DFT results

Task: estimate the SevenNet-l3i5 (machine-learned potential) result for ordered Sn₀.₂₅Ge₀.₁₂₅Si₀.₆₂₅ in P3m1, #156.
Answer: cell volume per atom 25 Å3/atom

Task: estimate the PBE+D3(BJ) result for β-GaS (started as P63/mmc).
Answer: cell volume per atom 22 Å3/atom
As measured, it has a volume of 21.57 Å³/atom (diffraction).

Q: What does SevenNet-l3i5 (machine-learned potential) give for In3GaP2As2 in R3m?
A: The formation enthalpy is -0.2 eV per atom.

Q: What does DFT (PBEsol) give for Co₂Ni₃Si₁₀ in R3̄m, #166 (+1.6% biaxial strain in the (0001) plane)?
A: The cell volume per atom is 13 Å3/atom.

Q: What does DFT (PBE) give for B1 InN (remark: without LO-TO splitting)?
A: The ω_max(Γ) is 251 cm⁻¹.
In the lab, InN (F-43m) shows a highest zone-centre phonon of 457 cm⁻¹ (film, Raman scattering).

Task: estimate the PET-MAD-S 1.6 (machine-learned potential) result for orthorhombic Ba₂O₄Si in Pnma, #62 (at 4 GPa).
Answer: cell volume per atom 15 Å3/atom
As measured, Ba2O4Si (Pnma) at ambient pressure has a volume of 15.84 Å³/atom (diffraction).

Task: estimate the bond-order (force field) result for zinc blende TeZn.
Answer: cell volume per atom 27 Å3/atom
In experiments on it, the volume is 28.08 Å³/atom (diffraction).

Task: estimate the DFT (PBE) result for O₄TiV in Cmmm, #65.
Answer: cell volume per atom 10 Å3/atom

Q: What does DFT (PBEsol) give for W3MoO12 in I4mm (-3% biaxial strain in the (001) plane, other dimensions held) (remark: doubtful)?
A: The directionally averaged hole effective mass (harmonic mean) is 1.529 m0.

Task: estimate the Stillinger-Weber (force field) result for ordered Cd₀.₄Hg₀.₆Se₀.₄Te₀.₆ in Imm2, #44 (+3% biaxial strain in the (001) plane).
Answer: energy relative to the unstrained structure 10.09 meV/atom and avg. in-plane stress (+ = tension) 1.681 GPa

Task: estimate the DFT (LDA) result for Pd₂Si₄TaTi in Pm, #6 (at 2.5 GPa).
Answer: computed band-gap energy 0.0 eV

Task: estimate the DFT (PBE) result for Au6CTe in P-6m2.
Answer: density of states N(E) averaged over approximately E_F ± 0.2 eV 0.396 states/eV per atom

Task: estimate the AM05 result for In2PAs in P-4m2.
Answer: cell volume per atom 27 Å3/atom

Q: What does PET-OMat-S (machine-learned potential) give for CGePbSn in Pmm2, #25?
A: The cell volume per atom is 24 Å3/atom.

Q: What does rigid-ion Morse (force field) give for AlO₈Sc₃Zn₂ in R3̄m, #166 (+2% biaxial strain in the (0001) plane)?
A: The energy relative to the unstrained structure is 8.836 meV/atom and the avg. in-plane stress (+ = tension) is 6.081 GPa.

Task: estimate the vdW-DF-cx result for Al₃AsNP in P3m1, #156 (+0.75% uniaxial strain along [0001]).
Answer: cell volume per atom 18 Å3/atom

Task: estimate the GFN1-xTB (tight binding) result for As₃Ga₂In in Imm2, #44 (+1% biaxial strain in the (010) plane).
Answer: minimum optical phonon frequency ω_min at the Γ point (imaginary modes negative) 40.07 cm⁻¹

Task: estimate the DFT (PBE) result for Mg₄N in Pm3̄m, #221 (remark: without LO-TO splitting).
Answer: ω_max(Γ) 390 cm⁻¹

Q: What does PBE+D3(BJ) give for 1T-HfSe₂?
A: The B_0 is 37 GPa.

Q: What does DFT (PBE) give for AlNSn₃ in Pm3̄m, #221?
A: The density of states N(E) averaged over approximately E_F ± 0.2 eV is 0.479 states/eV per atom.

Task: estimate the DFT (PBE) result for Mg₂NbO₄ in Imma, #74.
Answer: ρ_calc 4.237 g cm⁻³, mean nearest-neighbour (NN) spacing 2.006 Å, lattice parameter a 5.854 Å, lattice constant b 6.285 Å, lattice constant c 8.756 Å and avg. NN distance at the Nb site (6 neighbors) 2.084 Å

Q: What does DFT (PBEsol) give for AlGa₂N₃ in Immm, #71 (+0.5% uniaxial strain along [001])?
A: The CBM effective mass is 0.29 m0.

Q: What does DFT (PBEsol) give for trirutile MgO₆Ta₂?
A: The formation enthalpy is -2.9 eV per atom.

Task: estimate the LAK result for ordered Hf₀.₅Ti₀.₅NbSi₂ in Pm, #6.
Answer: computed band-gap energy 0.0 eV

Task: estimate the GFN1-xTB (tight binding) result for SnSi5 in Imm2 (-3% biaxial strain in the (001) plane, other dimensions held) (remark: without LO-TO splitting).
Answer: ω_max(Γ) 531 cm⁻¹

Q: What does MACE-MPA-0 (machine-learned potential) give for Mg₄PbSe₅ in Imm2, #44?
A: The minimum optical phonon frequency ω_min at the Γ point (imaginary modes negative) is 23.59 cm⁻¹.

Q: What does PBE+D3(BJ) give for CdPTe₃ in C2/m, #12?
A: The shortest bond length from Cd to its first coordination sphere is 3.001 Å and the first-shell Cd bond distance (max.) is 3.019 Å.

Task: estimate the DFT (LDA) result for AlTe₄V in P6̄m2, #187.
Answer: net magnetic moment μ 0.1 μB per atom

Task: estimate the SCAN result for Ca₂NbO₆Sn in I4/m, #87.
Answer: density of states N(E) averaged over approximately E_F ± 0.2 eV 0.582 states/eV per atom

Task: estimate the EAM (force field) result for CuTi in P6̄m2, #187 (remark: doubtful: it relaxed to a cell whose proportions differ from the given one's by over 8%).
Answer: Voigt–Reuss–Hill shear modulus 33.45 GPa, E_VRH 89.95 GPa, elastic stiffness coefficient c11 137.2 GPa, elastic stiffness coefficient c12 93.71 GPa, elastic stiffness coefficient c13 55.72 GPa and elastic stiffness coefficient c33 184.4 GPa
Experimentally, CuTi (amorphous) has a Young's modulus of 96.7 GPa (293 K).

Task: estimate the AM05 result for AlO₃V in R32, #155 (+1% biaxial strain in the (0001) plane).
Answer: net magnetic moment μ 0.4 μB per atom

Task: estimate the LAK result for AgO₃W in Pm3̄m, #221 (remark: doubtful: it includes the strain energy of another functional's geometry).
Answer: formation enthalpy -1.7 eV per atom